DFT results

## MgTa2O6 [P321]
HSE06 hybrid DFT results
calculated min. direct gap: 5.14 eV
calculated E_gap with SO coupling: 5.12 eV
measured: MgTa2O6 (P42/mnm): optical gap 4.28 eV (at an unstated temperature, from the absorption edge in transmission, on a single crystal), band gap 4.28 eV (absorption edge in optical transmission)

## barium beryllium oxide BaBeO2 [R-3c, #167]
HSE06 hybrid DFT results
calculated min. direct gap: 5.23 eV
calculated E_gap with SO coupling: 5.22 eV

## Ba3In2O5Cl2 [I4/mmm, #139]
HSE06 hybrid DFT results
calculated min. direct gap: 3.85 eV
calculated E_gap with SO coupling: 2.92 eV

## Pb2MgTeO6 [R-3]
HSE06 hybrid DFT results
calculated min. direct gap: 4.33 eV
calculated E_gap with SO coupling: 3.93 eV